First-principles data

W3Pt (Pm-3n); PBEsol; cell volume per atom 15 Å³ per atom
HfPt6Ga (P4/mmm); HSE06; cell volume per atom 15 Å³ per atom
rock-salt zirconium mononitride (Fm-3m, #225); r²SCAN+SOC; cell volume per atom 12 Å³ per atom [observed: volume = 11.99 Å³/atom (diffraction)]
Na2Li2NpO5 (Cm, #8); PBEsol; cell volume per atom 12 Å³ per atom